## β-ZrSi (Cmcm)
PBE results
cell volume per atom: 17.7 Å³/atom
experimental value: volume = 17.49 Å³/atom (diffraction)

## Al1 B1 N2 (P-4m2)
r2SCAN results
cell volume per atom: 8.1 Å³/atom

## pyrite PtP2
r2SCAN results
cell volume per atom: 15.7 Å³/atom
experimental value: volume = 15.40 Å³/atom (diffraction)

## As1 I1 Zn2 (P3m1)
PET-MAD-S 1.6 (machine-learned potential) results
cell volume per atom: 27.6 Å³/atom

## Ge1 N4 Si2 (I-42d)
PBE results
cell volume per atom: 10.4 Å³/atom

## inverse perovskite Ba3PbO
PBEsol results
cell volume per atom: 32.4 Å³/atom
experimental value: volume = 32.54 Å³/atom (diffraction)

## Co2 Ge2 Y1 (I4/mmm)
PET-OMat-S (machine-learned potential) results
cell volume per atom: 15.9 Å³/atom

## Ga3 In2 P2 Sb3 (Imm2)
PET-MAD-S 1.6 (machine-learned potential) results
cell volume per atom: 27.3 Å³/atom

## Al4 Ga4 Ge3 O20 Si1 (P1)
MACE-MPA-0 (machine-learned potential) results
cell volume per atom: 12.1 Å³/atom

## Ge2 N4 Si1 (I-42d)
MACE-MPA-0 (machine-learned potential) results
cell volume per atom: 11.1 Å³/atom

## Co1 Nb1 Te2 (P2_1/c)
PBE+D3(BJ) results
cell volume per atom: 21.2 Å³/atom
experimental value: volume = 22.37 Å³/atom (298 K, diffraction)

## pilsenite (Bi4Te3) (R-3m)
SevenNet-l3i5 (machine-learned potential) results
cell volume per atom: 35.9 Å³/atom
experimental value: volume = 34.22 Å³/atom (diffraction)

## Al3 As2 In3 P3 Sb1 (P31m)
LDA results
cell volume per atom: 24.4 Å³/atom

## Al3 As6 Ga1 In2 (Cm)
PBEsol results
cell volume per atom: 24.5 Å³/atom

## Hg1 Pb2 Sn1 (Cm)
PBEsol results
cell volume per atom: 27.5 Å³/atom

## Mg4SnSi (P4/mmm)
optB88-vdW results
cell volume per atom: 24.0 Å³/atom

## S2 Sb4 Se1 Te3 (Cm)
PBE results
cell volume per atom: 31.0 Å³/atom

## ordered MnSi0.5Ge0.5 (P2_1)
SevenNet-l3i5 (machine-learned potential) results
cell volume per atom: 12.4 Å³/atom

## Zn3SnTe4 (Pm-3m)
PET-MAD-S 1.6 (machine-learned potential) results
cell volume per atom: 25.7 Å³/atom

## Zr2Fe (I4/mcm)
r2SCAN results
cell volume per atom: 18.6 Å³/atom
experimental value: volume = 19.01 Å³/atom (diffraction)

## Ag1 Cl1 Cs2 F5 In1 (I4mm)
PBEsol results
cell volume per atom: 20.3 Å³/atom

## diamond-cubic Ge (Fd-3m)
LDA results
cell volume per atom: 21.9 Å³/atom
experimental value: volume = 22.64 Å³/atom (298 K, diffraction)

## ordered Al1.5In0.5O3 (R3)
PBE results
cell volume per atom: 9.7 Å³/atom

## ordered Ga0.2Al0.8As (I-4)
PBEsol results
cell volume per atom: 22.9 Å³/atom